First-principles data

Crystal & Space group & Case & Functional & Result & measured \\
\hline
Mg2SnSiN4 & Pmn21 & donors: 10, acceptors: 10, bias: 0.3 & r2SCAN with spin-orbit coupling & calculated offset of the lowest direct gap above the band gap 0.00 eV; n-region electron density-of-states mass mde 0.30 m₀ & - \\
Y3GaS6 & Cmc21 & temperature: 900, carriers: electrons, doping: 19 & r2SCAN's bands with HSE06's correction to the gap (with spin-orbit coupling) & calculated band gap in the presence of spin-orbit coupling 3.06 eV & Y3GaS6 (Cmc21): band gap = 2.88 eV (powder, optical absorption edge) \\